Simulation summary

We ran HSE06@PBE on the (11-20) surface of trigonal ordered ZnS0.5Se0.5 (P3m1, #156) (film 3.9 angstroms in thickness) and found that its theoretical band gap E_g is 4.03 eV.

When rhombohedral NaBiS2 (sodium bismuth sulfide) (R-3m, #166) is calculated with HSE06@PBE, the theoretical band gap E_g is 2.11 eV. Experimentally, NaBiS2 (alloy, Fm-3m) has a band gap of 1.4 eV (nanostructure, optical absorption).

When an isolated sheet of CdCl2-type cobalt chloride (2 monolayers) is calculated with GGA-PBE, the theoretical band gap E_g is 0.30 eV. Experimentally, CoCl2 (R-3m) has a band gap of 3.9 eV (film, 1 layer, scanning tunnelling spectroscopy at low temperature).

When tetragonal ordered Pt2Si0.25Ge0.75 (I4/mmm, #139) is calculated with GGA-PBEsol, the theoretical band gap E_g is 0.00 eV.